Cd5HgSTe5 [P1]; PBEsol; V/N 32.7 Å3/atom
rh-In2O3; r²SCAN; V/N 12.8 Å3/atom; vs experimental value: volume = 12.61 Å³/atom (diffraction)
FeCu3 [P4/mmm]; PBE; V/N 12.0 Å3/atom
In3GaAs2Sb2 [Cm]; PET-MAD-S 1.6 (machine-learned potential); V/N 30.1 Å3/atom
MnFe2Co2 [C2/m]; MEAM (force field) (remark: doubtful: it relaxed to a cell whose proportions differ from the given one's by over 8%); V/N 11.5 Å3/atom
Ga2Al2SiGeO10 [P1]; PBE; V/N 12.0 Å3/atom
antiferrodistortive SrTiO3; r²SCAN; V/N 12.0 Å3/atom; vs experimental value: volume = 11.84 Å³/atom (diffraction)
Ti2SiGe [C2/m]; PET-MAD-S 1.6 (machine-learned potential); V/N 15.2 Å3/atom
Al2Cu [C2/m]; EAM (force field); V/N 13.5 Å3/atom; vs experimental value: Al2Cu (I4/mcm): volume = 14.96 Å³/atom (diffraction)
InGa2Al3As5P [Cm]; r²SCAN; V/N 23.3 Å3/atom
NaBiZr2O6 [C2/m]; PBE; V/N 17.2 Å3/atom
akimotoite (MgSiO3) [R-3]; SevenNet-l3i5 (machine-learned potential); V/N 9.1 Å3/atom; vs experimental value: volume = 8.75 Å³/atom (diffraction)
TiIrSi2 [P21/m]; PBEsol; V/N 13.9 Å3/atom
AgInSn [P3m1]; PET-OMAD-S (machine-learned potential); V/N 22.6 Å3/atom
LiAlSi2O6 [C2/c]; SevenNet-0 (machine-learned potential); V/N 10.1 Å3/atom; vs experimental value: volume = 9.72 Å³/atom (diffraction)
Cd2Zn3S3Te2 [R3m]; PBEsol; V/N 24.8 Å3/atom
ZrTiSi2N4O2 [P1]; PBE; V/N 14.7 Å3/atom
C [Fmmm]; LDA; V/N 8.7 Å3/atom; vs experimental value: volume = 8.74 Å³/atom (diffraction)
Nb4SiGe2Sn3 [Imm2]; PBEsol; V/N 20.6 Å3/atom
MgSnN2 [P3m1]; PBEsol; V/N 14.0 Å3/atom
YSiGeTaO8 [I-4]; LDA; V/N 10.0 Å3/atom
MnP-type NiGe; PET-OMat-S (machine-learned potential); V/N 13.6 Å3/atom; vs experimental value: volume = 13.40 Å³/atom (diffraction)
TiTa6 [R-3]; EAM (force field); V/N 18.0 Å3/atom
TiF2Cl2 [Cmmm]; r2SCAN+D3(BJ)-ATM; V/N 22.7 Å3/atom
TiP2O7 [P21]; PBE; V/N 13.6 Å3/atom
LiSbTe2 [P-421m]; PBEsol; V/N 28.8 Å3/atom
Hf3CN2 [I4/mmm]; PET-OMAD-S (machine-learned potential); V/N 11.7 Å3/atom
Si3C2Ge [Imm2]; PET-OMAD-S (machine-learned potential); V/N 13.1 Å3/atom
Zr4C3N [R-3m]; PET-OMAD-S (machine-learned potential); V/N 12.5 Å3/atom
ScTaO4 [P21]; PBEsol; V/N 10.8 Å3/atom
Os2P2NCl [Pc]; PET-OMAD-S (machine-learned potential); V/N 13.7 Å3/atom
tetragonal HfO2; PET-OMAD-S (machine-learned potential); V/N 10.9 Å3/atom; vs experimental value: HfO2 (P21/c): volume = 11.53 Å³/atom (diffraction)